Q: What does rVV10 give for C₄H₃Cl₂NS in P2₁/c, No. 14?
A: The CBM effective mass is 1.74 m0.

Q: What does HSE06+D3(BJ) give for C₁₄H₁₀N₄O₄ in P1̄, No. 2 (-0.8% uniaxial strain along [100]) (remark: doubtful)?
A: The CBM effective mass is 4.31 m0.

Task: estimate the DFT-r2SCAN result for GaAl3P2Sb2 in Amm2 (-3% uniaxial strain along [001]).
Answer: CBM effective mass 0.20 m0

Q: What does DFT-r2SCAN give for CsRb2CdF5 in Immm (-2.25% biaxial strain in the (100) plane)?
A: The CBM effective mass is 0.50 m0.

Task: estimate the DFT (LDA) result for SiH₃BrClF in Pnma, No. 62 (remark: doubtful).
Answer: CBM effective mass 4.05 m0

As measured, InCuS2 (I-42d) has an electron mass of 0.16 m_e.
Task: estimate the mBEEF result for InCuS₂ in R3̄m, No. 166.
Answer: CBM effective mass 0.24 m0

Q: What does DFT-r2SCAN give for CsTaF₆ in R3̄m, No. 166 (remark: doubtful)?
A: The CBM effective mass is 7.33 m0.

Q: What does DFT-r2SCAN give for NaO₂Br in C2/c, No. 15?
A: The CBM effective mass is 0.73 m0.

Q: What does DFT-r2SCAN give for YSbO4 in I41/amd?
A: The CBM effective mass is 0.43 m0.

Q: What does DFT (LDA) give for HfSnPt₂S₈ in P2/m, No. 10?
A: The CBM effective mass is 0.44 m0.

Task: estimate the AM05 result for Sr2TeSe2 in I4/mmm (at 1 GPa).
Answer: CBM effective mass 0.30 m0

Task: estimate the DFT-r2SCAN result for Na2LiWO3Cl3 in R3.
Answer: CBM effective mass 3.34 m0

Task: estimate the rSCAN result for CuGaSi₂O₆ in R3, No. 146 (-1% biaxial strain in the (0001) plane).
Answer: CBM effective mass 0.38 m0

Task: estimate the DFT-PBEsol result for SrCuSeF in P4/nmm, No. 129 (-1.5% biaxial strain in the (001) plane).
Answer: CBM effective mass 0.24 m0

Q: What does HSE06+D3 give for C₄Br₄S₃ in P1̄, No. 2 (+0.75% biaxial strain in the (010) plane) (remark: doubtful)?
A: The CBM effective mass is 1.89 m0.

Q: What does TASK give for C₁₆H₃₀Si₂ in P1̄, No. 2 (at 2 GPa) (remark: doubtful)?
A: The CBM effective mass is 5.95 m0.

Q: What does TASK give for LaSH in P6̄m2, No. 187 (at 3 GPa)?
A: The CBM effective mass is 0.43 m0.

Task: estimate the DFT-PBEsol result for Mg₂Cd₃S₃Se₂ in Imm2, No. 44.
Answer: CBM effective mass 0.15 m0

Task: estimate the TASK result for HfS₂ in Pca2₁, No. 29.
Answer: CBM effective mass 0.79 m0

Task: estimate the rVV10 result for C7H8S in P21 (at 2 GPa) (remark: doubtful: the cell isn't fully relaxed).
Answer: CBM effective mass 1.15 m0

Task: estimate the r2SCAN+rVV10 result for monoclinic AlNbO₄ (+1.6% uniaxial strain along [010], other dimensions held) (remark: doubtful).
Answer: CBM effective mass 1.35 m0

Task: estimate the DFT-r2SCAN result for AgLi₂PSe₄ in I4̄2m, No. 121 (remark: doubtful).
Answer: CBM effective mass 0.50 m0

Task: estimate the SCAN+rVV10 result for SnBi4S7 in P-3m1.
Answer: CBM effective mass 0.24 m0

Task: estimate the DFT-r2SCAN result for ZnTl₃AsSe₄ in P1, No. 1.
Answer: CBM effective mass 0.06 m0